Relaxed structures from a DFT study of B on Te's site in As2Te3 (C2/m)

They can include metastable forms and reference structures, such as a clean host or a free molecule. Learned potentials proposed many of the starting structures, and made any amorphous part.

A periodic cell (As20BTe29, charge +1), relaxed in HSE06 with forces of up to 0.14 eV/Å left:
50
Lattice="-0.8559 0 9.9521 7.3066 -10.0542 0.0239 7.3066 10.0542 0.0239" pbc="T T T"
Te 5.422 -2.107 0.187
Te 5.509 -6.213 0.308
Te 5.206 2.122 0.324
B 2.902 2.243 0.321
Te 12.769 -0.013 0.432
Te 5.398 6.1 0.428
As 3.057 -2.464 1.336
As 10.218 3.78 1.289
As 10.106 -3.887 1.358
As 10.22 -0.001 1.366
As 2.439 1.928 2.29
Te 7.309 -3.943 2.377
Te 7.39 0.067 2.481
Te 7.518 3.952 2.615
Te 7.553 7.799 2.923
Te 7.333 -8.483 2.995
Te 3.766 -4.167 3.248
Te 10.855 1.901 3.345
Te 10.697 -2.049 3.433
Te 3.741 -0.103 3.372
Te 3.217 4.144 3.614
As 8.134 -2.016 3.953
As 8.348 1.941 4.093
As 8.098 -5.516 4.271
As 8.61 5.817 4.275
As 1.387 -0.531 4.466
As 5.126 -1.995 5.689
As 5.424 -6.122 5.794
As 12.877 -0.077 5.839
As 5.127 1.926 5.816
As 5.459 6.011 5.795
Te 2.623 -2.14 6.43
Te 10.36 -0.092 6.527
Te 10.281 -3.926 6.608
Te 10.272 3.864 6.564
Te 2.64 2.106 6.669
Te 6.293 -3.978 7.149
Te 6.05 -0.06 7.239
Te 6.288 3.935 7.225
Te 6.481 7.998 7.327
Te 6.418 -8.151 7.355
As 11 1.852 8.452
As 3.673 4.335 8.5
As 11.017 -1.982 8.578
As 3.854 -4.22 8.653
As 2.584 0.735 8.978
Te 8.431 -5.95 9.487
Te 8.456 -2.035 9.478
Te 8.483 1.891 9.482
Te 8.52 5.853 9.545

A periodic cell (As20BTe29, charge +1), relaxed in HSE06:
50
Lattice="-0.8559 0 9.9521 7.3066 -10.0542 0.0239 7.3066 10.0542 0.0239" pbc="T T T"
Te 5.492 -2.181 0.301
Te 5.327 -6.217 0.431
As 2.974 -1.591 0.515
Te 12.52 -0.018 0.544
Te 5.298 6.19 0.516
Te 5.298 2.273 0.659
As 10.041 -3.857 1.345
As 9.967 -0.039 1.428
As 2.731 2.362 1.373
As 10.137 3.793 1.527
Te 7.158 0.007 2.565
Te 7.182 -4.158 2.657
Te 7.385 4.212 2.812
Te 7.278 -8.124 2.958
Te 7.656 8.069 3.005
Te 3.362 3.96 3.354
Te 10.541 -2.08 3.548
Te 10.642 1.945 3.524
Te 3.745 -4.09 3.609
Te 3.709 -0.037 3.593
As 8.021 -2.041 4.112
As 8.101 1.996 4.136
As 8.161 -6.032 4.271
As 1.188 0.045 4.458
As 8.516 6.013 4.45
As 4.961 1.67 5.205
As 4.873 -5.823 5.444
As 5.174 -2.094 5.662
As 12.839 0 5.99
As 5.659 6.129 6.019
Te 6.584 -0.004 6.493
Te 10.298 -0.049 6.55
Te 10.385 -4.016 6.589
Te 2.889 1.987 6.833
Te 9.904 3.958 6.771
Te 2.807 -1.968 6.864
Te 6.168 -4.135 7.044
Te 6.243 -8.039 7.446
Te 6.332 4.072 7.442
Te 6.395 8.166 7.613
As 3.54 -4.338 8.547
As 10.944 -1.897 8.633
As 4.307 0.65 8.57
As 10.99 1.889 8.614
As 3.786 4.29 8.55
B 3.232 -1.043 8.838
Te 8.326 -1.949 9.534
Te 8.337 -5.916 9.565
Te 8.273 1.983 9.716
Te 8.43 6.116 9.708
